First-principles data

Task: estimate the r2SCAN result for AcBN₂ in P1̄.
Answer: number of electrons in occupied 2p states per N atom 4.0 and mean energy of the filled nitrogen 2p states measured from the valence band edge -2.49 eV

Task: estimate the r2SCAN result for ScMgZn in P-62m.
Answer: bulk modulus K 65 GPa

Task: estimate the r2SCAN+rVV10 result for CaIn4SnS8 in R3m.
Answer: g(E_F) 0.22 per eV per atom

Task: estimate the r2SCAN+rVV10 result for C₁₁H₁₄BrNO₃ in P2₁.
Answer: closest H–O contact distance 0.98 angstrom, closest C–H contact distance 1.09 angstrom, closest C–N contact distance 1.16 angstrom, shortest C–C distance 1.33 angstrom, closest C–O contact distance 1.41 angstrom and closest C–Br contact distance 1.91 angstrom

Task: estimate the r2SCAN result for B₆CaRh₁₂ in R3̄m.
Answer: number of electrons in occupied 4d states per Rh atom 8.1, rhodium 4d band centre (filled states only, Fermi level at zero) -3.16 eV, number of electrons in occupied 2p states per B atom 2.4 and boron 2p band centre (filled states only, Fermi level at zero) -4.46 eV

Q: What does r2SCAN+rVV10 give for C₂₂H₃₄Co₂N₂O₂₀ in P1̄?
A: The elastic stiffness C44 is 15.0 GPa, the elastic stiffness C55 is 6.8 GPa, the elastic stiffness C66 is 10.4 GPa, the elastic stiffness C14 is -4.5 GPa, the elastic stiffness C15 is 1.5 GPa and the elastic stiffness C16 is 2.2 GPa.

Task: estimate the r2SCAN+rVV10 result for CsZnScSe3 in Cmcm.
Answer: E_hull 0.0 meV per atom, energy of cohesion 4.02 eV atom⁻¹ and calculated density 4.83 g/cm³

Task: estimate the r2SCAN result for Ti2Pt8Ge in Immm.
Answer: average imaginary part of the interband relative permittivity (800–2500 nm) 37

Task: estimate the HSE06 result for NiPtSi in P4/nmm.
Answer: calculated band gap 0.0 eV
In the lab, NiPtSi (P-62m) shows a band gap of 0 eV (metallic, no gap).

Q: What does r2SCAN+rVV10 give for BF₅In₂ in Cm?
A: The average Bader volume per In atom is 24.6 Å^3, the average Bader volume per B atom is 1.0 Å^3 and the average Bader volume per F atom is 15.8 Å^3.

Q: What does r2SCAN give for GeIn₂PdSr in I4mm?
A: The ε_2 at 0.5 eV excluding the intraband (Drude) term is 17, the ε_2 at 0.75 eV excluding the intraband (Drude) term is 11, the ε_2 at 1 eV excluding the intraband (Drude) term is 9.4, the ε_2 at 1.25 eV excluding the intraband (Drude) term is 12, the ε_2 at 1.5 eV excluding the intraband (Drude) term is 17 and the ε_2 at 2 eV excluding the intraband (Drude) term is 27.

Task: estimate the r2SCAN+rVV10 result for Ca₃EuI₈ in R3̄m.
Answer: m_e* 0.70 m_e

Task: estimate the r2SCAN result for BaSr3Ag2 in C2/m.
Answer: number of electrons in occupied 5p states per Ba atom 6.0, barium 5p band centre (filled states only, Fermi level at zero) -14.50 eV, number of electrons in occupied 4d states per Ag atom 9.9 and silver 4d band centre (filled states only, Fermi level at zero) -5.06 eV

Q: What does r2SCAN give for Al₃MnSc₃Sn₂ in P6̄2m?
A: The closest Mn–Al contact distance is 2.61 angstrom, the closest Al–Sn contact distance is 2.79 angstrom and the closest Sc–Mn contact distance is 2.80 angstrom.

Q: What does r2SCAN give for Al₂Cu₂FeHf₂Pd in P4̄m2?
A: The d ln M/d ln V is 1.40 and the bulk modulus under hydrostatic loading is 151 GPa.

Task: estimate the HSE06 result for Cl₃HgV in P1̄.
Answer: largest magnitude of the magnetisation integrated over one V-centred atomic sphere 1.91 μ_B